DFT results

With MS-B86bl, we obtain for CoCu₂Al₃ [No. 12] (remark: doubtful: it includes the strain energy of another functional's geometry) a ΔH_mix relative to CoAl (Pm-3m) and CuAl (Pm-3m) of -13.63 meV per atom.
With MS0, we obtain for RbSrCO3F [P-6m2] an atomic volume of 17 A^3/atom. Measurements on it find a volume of 16.65 Å³/atom (293 K, diffraction).
Calculations on WCo [No. 123] with DFT-r2SCAN yield an atomic volume of 13 A^3/atom.
With HISS, we obtain for Ni₂CoIn₃ [No. 65] (with the lattice vectors of Ni₂AuIn₃) a magnetic moment of 0.4 Bohr magnetons per atom.